Calculated properties

delta-MoN (space group P6_3mc, No. 186)
functional: PBE+D3
isotropic shear modulus: 227 GPa
isotropic Young's modulus: 560 GPa
isotropic Poisson's ratio: 0.237
elastic constant C11: 566 GPa
elastic constant C12: 201 GPa
elastic constant C13: 232 GPa
experimental value: shear modulus = 190 GPa (ultrasonic sound velocities)

tetragonal Na2Ti2As2O (space group I4/mmm, No. 139)
functional: r2SCAN+rVV10
spin moment of Ti: 0.47 μB